BEEF-vdW run on zinc chromium sulfide (Zn2CrS4) (space group Fmm2, no. 42) finished: maximum spin magnetic moment on a single atom = 1.945 μB
HSE run on Ga2InN2Sb (space group P3m1, no. 156) finished: electronic density of states near the Fermi level (within about 0.2 eV) = 0.136 states/eV per atom
PET-OMat-S (machine-learned potential) run on AgAs3Ge2 (space group Cc, no. 9) finished: mean atomic volume = 25.0 Å³/atom
EV93 run on CaGeO8S2 (space group R-3m, no. 166) finished: electron effective mass = 0.60 m_0
HSE run on BeZn2Se2Te (space group P3m1) finished: electron effective mass = 0.16 m_0
optB88-vdW run on Ni-Al compound NiAl (space group P213, no. 198) finished: electronic density of states near the Fermi level (within about 0.2 eV) = 0.350 states/eV per atom
r²SCAN run on iron platinum fluoride (FePtF6) (space group P-31c, no. 163) finished: electronic density of states near the Fermi level (within about 0.4 eV) = 0.304 states/eV per atom, spin polarisation of the electronic states near the Fermi level = -99.87 %, maximum spin magnetic moment on a single atom = 3.991 μB
r²SCAN run on V-Os-Co compound V4Os3Co (space group P4/mmm, no. 123) finished: net magnetic moment μ = 0.52 Bohr magnetons per atom
r²SCAN+rVV10 run on manganese germanide (MnGe) (space group P6/mmm, no. 191), (0001)-layered antiferromagnetic order finished: electronic density of states near the Fermi level (within about 0.4 eV) = 0.548 states/eV per atom, maximum spin magnetic moment on a single atom = 2.397 μB, energy relative to the FM-initialized state = 44.31 meV per Mn atom; vs experiment: MnGe (B20, P213): ordered moment 1.81 μB (for Mn, neutron powder diffraction)
LDA run on Tl2Te (space group P-3m1) finished: bulk modulus = 29 GPa
LDA run on TiMnCo4 (space group F-43m), +3% biaxial strain in the (001) plane finished: mean atomic volume = 11.6 Å³/atom
r²SCAN run on Hf-Zr-Mg compound HfZr2Mg3 (space group I4/mmm, no. 139), -2% (110) biaxial strain finished: relative change in the (110) interplanar spacing = 3.222 %
MACE-MPA-0 (machine-learned potential) run on V-Ir-Co compound V6IrCo (space group I4/mmm, no. 139) finished: arithmetic mean of the Voigt and Reuss shear moduli = 74.36 GPa, VRH Young's modulus = 201.8 GPa, elastic stiffness c11 = 321.5 GPa, elastic stiffness c12 = 166.6 GPa, elastic stiffness c13 = 197.7 GPa, elastic stiffness c33 = 362.5 GPa
r²SCAN run on thallium tin chloride (Tl2SnCl6) (space group Fm-3m, no. 225) (remark: doubtful) finished: direction-averaged hole mass m_h (harmonic mean) = 1.583 m_0
vdW-DF2 run on barium aluminum hafnium oxide (BaAl2HfO6) (space group R-3, no. 148) finished: computed E_g^dir = 3.535 eV
HSEsol run on La-Pt-Ni-Pd compound La2Pt8NiPd (space group P6/mmm, no. 191), -2% (10-10) biaxial strain finished: computed band gap E_g = 0.00 eV